Crystal, Symmetry, System, Theory, Remark, Result, experiment
IrO2, P42/mnm, +1% uniaxial strain along [100], DFT-LDA, -, cell volume per atom 10.4 Å^3/atom, unstrained IrO2 (P42/mnm): volume 10.68 Å³/atom (diffraction)
tetragonal ordered W0.5Mo0.5Rh, No. 123, -, DFT-LDA, -, cell volume per atom 14.1 Å^3/atom, -
monoclinic Sn3TeSeI2, No. 8, -, r2SCAN meta-GGA, -, formation energy per atom -0.47 eV per atom, -
tetragonal LiSr2AgO4, No. 123, "ε_[001] = +1.5%, uniaxial", HSE06 hybrid DFT, -, calculated band gap 2.33 eV, -
Cs2Cd2SPo2, C2/m, "+3% uniaxial strain along [001], other dimensions held", r2SCAN meta-GGA, -, lowest Γ-point phonon frequency excluding acoustic modes (imaginary reported as negative) 31.29 1/cm, -
rhombohedral ordered SnS0.25Se0.75, No. 166, "ε_[1-100] = -1.2%, uniaxial", r2SCAN meta-GGA, -, lowest Γ-point phonon frequency excluding acoustic modes (imaginary reported as negative) -58.86 1/cm, -
rhombohedral ZnAl4P4S, No. 160, cell parameters taken from ZnGa4P4S, DD-PBE0, -, calculated lowest direct bandgap 3.177 eV, -
hexagonal ScCu2Ga3, No. 191, -, r2SCAN meta-GGA, -, lowest Γ-point phonon frequency excluding acoustic modes (imaginary reported as negative) -33.73 1/cm, -
V6WSn, Pm-3, on the lattice of V6WGe, LDA (VWN), -, density of states within about 0.2 eV of the Fermi energy 0.795 states/eV per atom, -
HfCrSi2C4, P3m1, -, r2SCAN+SOC, -, maximum spin magnetic moment on a single atom 2.193 μB; largest absolute orbital contribution to an atom's magnetic moment 0.008 μB, -
L12 ZrAl3, Pm-3m, -, optB88-vdW, -, cell volume per atom 17.3 Å^3/atom, ZrAl3 (I4/mmm): volume 17.26 Å³/atom (diffraction)
tetragonal BaGa3Cd, No. 107, -, PET-OMAD-S (machine-learned potential), -, formation energy per atom -0.39 eV per atom, -
monoclinic Na4Ni5Pd, No. 8, -, r2SCAN meta-GGA, doubtful, cell volume per atom 17.8 Å^3/atom, -
CsLiNiF6, P312, -, DD-RSH-CAM, -, calculated band gap 8.33 eV, -
cubic PdLiIn2, No. 225, -, HSE06 hybrid DFT, without LO-TO splitting, maximum zone-center phonon frequency (no LO-TO splitting) 317 1/cm, -
tetragonal cadmium germanium nitride (CdGeN2), No. 122, +0.8% equibiaxial strain in (001), r2SCAN meta-GGA, -, (001) out-of-plane strain -1.204 %, -